When Mg6S5Se (space group C2/m) is calculated with HSE06, the calculated energy gap is 3.54 eV.

When gold cobalt sulfide (AuCoS2) (space group No. 15) is calculated with PBEsol, the lattice parameter a is 13.82 Å, the b is 3.320 Å, the lattice constant c is 5.804 Å, the ρ is 8.302 g cm⁻³, the mean NN distance is 2.230 Å and the lattice angle β of the conventional cell is 105.9 degrees.

When nickel boride (Ni2B) (space group No. 140) (+1% [001] uniaxial strain) is calculated with r2SCAN, the mean atomic volume is 8.6 Å³ per atom. As measured, unstrained Ni2B (I4/mcm) has a volume of 8.82 Å³/atom (diffraction).

When BeMg3S2Se2 (space group R3m) (-2.25% biaxial strain in the (10-10) plane) is calculated with rSCAN, the hole effective mass (harmonic mean over directions) is 0.667 m_0.

When lead oxide (PbO) (space group No. 64) (in the unit cell of SnO) is calculated with LDA, the hole effective mass (harmonic mean over directions) is 1.033 m_0.

We ran HSE06 on TiHfGe2O8 (space group No. 44) (under biaxial strain of +1.5% in the (001) plane, other dimensions fixed) and found that its calculated minimum direct band gap is 3.373 eV and its average in-plane stress (tensile positive) is 6.721 GPa.

When MnGa2Al6 (space group P-6) is calculated with HISS, the DOS near E_F (about ±0.4 eV) is 0.175 states/eV per atom.

We ran LDA on Pb3S2Se (space group No. 194) and found that its CBM effective mass is 0.25 m_0.

We ran HSE06+D3(BJ) on AsSe (space group No. 14) (-1% [010] uniaxial strain) and found that its calculated energy gap is 1.80 eV. Experiment gives unstrained AsSe (amorphous) an optical gap of 1.55 eV (298 K, photon energy where absorption coefficient is about 8 cm-1, optical transmission).

When C3H12GaN (space group No. 160) is calculated with LDA, the hole effective mass (harmonic mean over directions) is 1.755 m_0.

We ran SevenNet-l3i5 (machine-learned potential) on BaCo2Ge (space group P63/mmc) and found that its bulk modulus is 81 GPa.

We ran PBE0 on GaB2P2Sb (space group No. 156) and found that its calculated minimum direct band gap is 1.806 eV.

When Ni2S3 (space group R-3) (on the lattice of Ni2Se3) is calculated with PBEsol, the DOS near E_F (about ±0.2 eV) is 0.622 states/eV per atom.

We ran PBEsol on Mg2Sn2SeTe3 (space group No. 166) and found that its DOS near E_F (about ±0.2 eV) is 0.048 states/eV per atom.

When Cd4La3CePd8 (space group R-3m) is calculated with PET-OMat-S (machine-learned potential), the formation energy from the elements is -0.66 eV atom⁻¹.

When the Lu-Cu-Bi compound LuCuBi2 (space group No. 129) is calculated with SG4, the mean atomic volume is 23.1 Å³ per atom.

We ran PBEsol on cadmium aluminum oxide (CdAl2O4) (space group No. 11) and found that its CBM effective mass is 0.34 m_0.

When W3NbS4Se4 (space group No. 44) is calculated with HSE06+D3(BJ), the DOS near E_F (about ±0.4 eV) is 0.229 states/eV per atom.

When manganese telluride (MnTe) (space group No. 87) (in the unit cell of NiTe) is calculated with r2SCAN, the DOS near E_F (about ±0.2 eV) is 0.554 states/eV per atom, the spin polarization near the Fermi level is -17.12 %, the elastic stiffness c11 is 91.73 GPa, the elastic stiffness c12 is 100.8 GPa, the elastic stiffness c13 is 57.35 GPa and the elastic stiffness c33 is 130.3 GPa.

When indium sulfide (In2S) (space group No. 42) is calculated with vdW-DF3-opt1, the DOS near E_F (about ±0.2 eV) is 0.245 states/eV per atom and the mean Fermi speed is 6.537 10⁵ m/s.

We ran TM on vanadium iron arsenide (VFeAs2) (space group No. 26) (↑↑ spin arrangement) and found that its calculated energy gap is 0.00 eV.

When Ti3Sn (space group Pm-3m) (-1.2% biaxial strain in the (110) plane) is calculated with MS-B86bl, the mean atomic volume is 17.7 Å³ per atom.

When CaSeO3 (space group P21/c) is calculated with MACE-MPA-0 (machine-learned potential), the mean atomic volume is 15.1 Å³ per atom.

When lanthanum rhodium aluminum germanide (La2RhAl4Ge2) (space group No. 139) is calculated with PBEsol, the elastic stiffness c33 is 183.9 GPa, the elastic stiffness c44 is 48.25 GPa, the ν (Hill average) is 0.238, the polycrystalline longitudinal elastic wave velocity v_l is 5.266 km/s, the shear sound speed (polycrystalline) is 3.087 km/s and the Debye temperature derived from elastic moduli is 373.0 K.

When TiGeSe (space group No. 129) (+0.5% [100] uniaxial strain) is calculated with r2SCAN, the E_strained − E_unstrained is 0.220 meV atom⁻¹ and the uniaxial tensile stress (negative in compression) is 0.938 GPa.

We ran HSE06 on Mg2AsBiO6 (space group No. 146) and found that its calculated energy gap is 3.87 eV.

We ran r2SCAN+rVV10 on Pb5GeO8 (space group No. 2) (under biaxial strain of +2% in the (001) plane, other dimensions fixed) and found that its mean NN distance is 2.051 Å, its min. Pb–1NN distance is 2.109 Å and its maximum distance from Pb to its first-shell neighbors is 2.488 Å.

When Al2Se3S2 (space group No. 8) (uniaxial [010] strain of +2%, laterally clamped) is calculated with HSE06, the mean NN distance is 2.336 Å, the min. Se–1NN distance is 2.455 Å and the maximum distance from Se to its first-shell neighbors is 2.849 Å.

We ran rVV10 on C17H15NS4 (space group No. 1) (remark: doubtful: the cell isn't fully relaxed) and found that its bulk modulus is 12 GPa.

When mercury gallium telluride (HgGaTe2) (space group No. 140) is calculated with vdW-DF-cx, the DOS near E_F (about ±0.2 eV) is 0.412 states/eV per atom.

When the Mn-Co-Pt-Ni compound Mn3Co2PtNi2 (space group No. 69) is calculated with HSE06 (remark: doubtful: the cell isn't fully relaxed), the net magnetic moment μ is 2.24 μ_B/atom.

We ran HSE06 on B4NP2As (space group No. 156) (at 10 GPa) and found that its calculated energy gap is 0.55 eV.